HfIrCoAl (space group F-43m) by PBEsol -> formation energy per atom -0.77 eV per atom
TiPt3Si6 (space group P3m1, trigonal), neutral Si vacancy (site 5 of 6), supercell of 30 atoms by PBEsol -> D(E) averaged from about 0.4 eV below to about 0.4 eV above EF 0.386 states/eV per atom
UCoP2 (space group P4/nmm), (100) surface, 5.5 Å film by LDA -> work function 3.94 eV
Ti2Zr2MoC5 (space group R3m, rhombohedral), neutral antisite Zr on the Mo sublattice, 40 atoms per supercell, pure elements as reference by PET-OMAD-S (machine-learned potential) -> defect formation enthalpy ΔHf -1.59 eV
D03 Fe3Ge by BEEF-vdW -> magnetic moment per atom 1.34 μB/atom [experimental value: saturation moment per atom = 1.323 μB (saturation magnetisation)]
YZrB4 (space group P6/mmm, hexagonal), neutral antisite Zr on the Y sublattice, 24 atoms per supercell, pure elements as reference by r2SCAN -> defect formation enthalpy ΔHf -1.07 eV
InGaP2 (space group P-4m2, tetragonal), Sn on the Ga site (site 3 of 3), substituted fraction x = 1/8 by MACE-MPA-0 (machine-learned potential) -> substitution energy 0.98 eV
V10Mn(001) surface (space group C2/m, monoclinic), 4.9 Å thin film by r2SCAN (remark: doubtful) -> mean NN distance 2.402 Å, slab thickness between the outermost nuclei 4.224 Å, min. internuclear distance 2.292 Å
Cu2Sb-type manganese aluminum germanide (space group P4/nmm, tetragonal), Zn on the Ge site, substituted fraction x = 1/8 by HISS (remark: doubtful: the cell isn't fully relaxed) -> D(E) averaged from about 0.4 eV below to about 0.4 eV above EF 0.266 states/eV per atom, spin polarisation of the electronic states near the Fermi level -16.15 %, M_tot per cell 30.71 Bohr magnetons, maximum local spin moment 4.139 Bohr magnetons
Li2Ba2BiSb (space group Imma, orthorhombic) by SevenNet-0 (machine-learned potential) -> bulk elastic modulus 32 GPa
CaPtAl2 (space group R3m, rhombohedral), Na on the Ca site, substituted fraction x = 1/8 by r2SCAN+D3(BJ) (remark: doubtful) -> D(E) averaged from about 0.4 eV below to about 0.4 eV above EF 0.359 states/eV per atom
Ge2BiInTe5 (space group P3m1) by HSE06 -> D(E) averaged from about 0.4 eV below to about 0.4 eV above EF 0.244 states/eV per atom